Calculated properties

| Crystal | Symmetry | Case | experiment | Functional | Remark | E_vac − EF [eV] |
|---|---|---|---|---|---|---|
| Co2GeS2Se(001) | P2_1 | t_film = 5.5 Å | - | PBEsol | - | 4.88 |
| fcc thorium(110) | - | t_film = 5.3 Å | Th (Fm-3m): work function = 3.35 eV (polycrystal, thermionic) | r2SCAN+SOC | - | 3.04 |
| Hf2PtCu | - | (110) film, about 9 Å thick | - | PBEsol | - | 4.11 |
| C40 tantalum disilicide(0001) | - | t_film = 13.2 Å | TaSi2 (P6222): work function = 4.71 eV (298 K) | PBE | - | 4.21 |
| ScGe2SbS5 | P3m1 | atomically thin sheet, thickness of 2 layers | - | optB88-vdW | doubtful | 6.51 |
| epsilon-iron monosilicide(001) | P2_13 | t_film = 8.8 Å | - | PBEsol | doubtful | 4.56 |
| TaNbP2 | Imm2 | (100) surface, 6.7 Å film | - | PBE | - | 4.67 |
| NbTiCN(11-20) | R3m | t_film = 6.1 Å | - | PBE | - | 3.50 |
| NiZrP2 | P4/nmm | (100) surface, 7.2 Å film | - | PBE | - | 4.54 |
| Ga4Pt(110) | Ccce | t_film = 10.1 Å | - | rev-vdW-DF2 | - | 4.30 |
| ordered Zr0.5Ti0.5Te2 | P2/m | atomically thin sheet, 1-layer-thick film | - | vdW-DF-cx | - | 4.89 |
| Sn8CuAu(010) | C222 | t_film = 17.7 Å | - | PBE+rVV10L | - | 4.06 |
| vanadium(IV) selenide | - | atomically thin sheet | - | PBE | - | 4.99 |
| indium metal(001) | Fm-3m | t_film = 7.2 Å | In (I4/mmm): work function = 4.09 eV (polycrystal, photoelectric effect) | PW91 | - | 4.15 |
| carbon | - | B(C) center in a sheet, 1/32 substitution | - | PBE+D3 | - | 5.11 |
| fcc gold(111) | - | t_film = 7.1 Å | work function = 5.555 eV (fcc, (111) face, laser ARPES) | PW91 | - | 5.19 |
| cubic columbium carbide(001) | - | t_film = 8.9 Å | NbC (Fm-3m): work function = 4.02 eV (298 K) | r²SCAN | - | 3.55 |
| hcp lutecium(10-10) | - | t_film = 18.2 Å | Lu (hcp, P63/mmc): work function = 3.3 eV | PBE | - | 3.47 |
| europous oxide | - | (110)-oriented film, ≈9 Å thick, Eu → Y substitution at the outermost Eu sites | - | r²SCAN | - | 3.44 |
| GeSb2Se4 | - | atomically thin sheet | - | LDA | doubtful | 5.09 |
| VTiGe2(100) | Imm2 | t_film = 4.8 Å | - | PBEsol | - | 3.94 |
| MnV(110) | Pm-3m | t_film = 8.0 Å | - | LDA | doubtful | 5.04 |
| beryllium(11-20) | P6_3/mmc | t_film = 13.6 Å | Be (hcp, P63/mmc): work function = 4.98 eV | PBE | - | 3.89 |
| MnCrTe2(11-20) | P-3m1 | t_film = 4.1 Å | - | PBEsol | - | 4.36 |